Computed values

r2SCAN+U predicts that NiO6RhSr2 (space group I4/m) has a volume per atom of 12.0 Å³ per atom. r2SCAN predicts that AsGaOSr (space group P63mc) has a volume per atom of 20.7 Å³ per atom. r2SCAN predicts that SrMn2Ge2 (space group I4/mmm) has a volume per atom of 20.2 Å³ per atom. r2SCAN gives BaGa4O7 (space group P63/m) a volume per atom of 12.8 Å³ per atom. r2SCAN+rVV10 predicts that ZnInGaSe4 (space group I-4) has a volume per atom of 25.1 Å³ per atom. r2SCAN+rVV10 predicts that BaBAsS4 (space group Pnma) has a volume per atom of 24.6 Å³ per atom. r2SCAN predicts that Ba2C3Cs2O9 (space group I213) has a volume per atom of 17.4 Å³ per atom. r2SCAN gives NbO6ScSn (space group P42nm) a volume per atom of 12.0 Å³ per atom. r2SCAN gives AgCu2PS4 (space group I-42m) a volume per atom of 18.4 Å³ per atom. r2SCAN+rVV10 predicts that Br4CeCs2I2 (space group I4/mmm) has a volume per atom of 40.1 Å³ per atom. r2SCAN gives Ag2BInS4 (space group I-4) a volume per atom of 20.2 Å³ per atom. r2SCAN predicts that F6KLiTi (space group P312) has a volume per atom of 14.8 Å³ per atom. r2SCAN gives K3ScV2O8 (space group P-3m1) a volume per atom of 15.2 Å³ per atom. When it is measured, the volume is 15.36 Å³/atom (293 K, diffraction). r2SCAN+rVV10 gives ZnTe (zinc telluride) (space group P6422) a volume per atom of 25.5 Å³ per atom. As measured, ZnTe (F-43m) has a volume of 28.22 Å³/atom (diffraction). r2SCAN predicts that BaO3PdSr (space group C2/m) has a volume per atom of 16.3 Å³ per atom. r2SCAN+U predicts that NaCoF3 (space group Pnma) has a volume per atom of 11.7 Å³ per atom. In the lab, it shows a volume of 11.83 Å³/atom (293 K, diffraction).